We ran MACE-MPA-0 (machine-learned potential) on tetragonal intermetallic Co2PdNi2 (I4mm) and found that its bulk modulus is 200 GPa.
We ran PET-OMat-S (machine-learned potential) on orthorhombic intermetallic TaV2W3 (Cmmm) and found that its bulk modulus is 238 GPa.
We ran MACE-MPA-0+D3(BJ) (machine-learned potential) on monoclinic ScSbTe3 (P2/m) and found that its bulk modulus is 28 GPa.
When trigonal Mg3SiGe2N3P3 (P31m) is calculated with MACE-MPA-0 (machine-learned potential), the bulk modulus is 101 GPa.
In the lab, BiSbSe2Te (alloy, R-3m) shows a bulk modulus of 46.5 GPa (high-pressure X-ray diffraction). We ran PET-OMat-S+D3(BJ) (machine-learned potential) on BiSbSe2Te (R3m) and found that its bulk modulus is 31 GPa.
We ran MACE-MPA-0 (machine-learned potential) on monoclinic BiCdS2I (C2/m) and found that its bulk modulus is 26 GPa.
We ran PET-OMAD-S (machine-learned potential) on monoclinic indium gallium aluminum nitride (In4GaAlN6) (Cm) and found that its bulk modulus is 149 GPa.
When tetragonal Sn4Pb4S4TeSe3 (I4/mmm) is calculated with PET-OMAD-S (machine-learned potential), the bulk modulus is 51 GPa.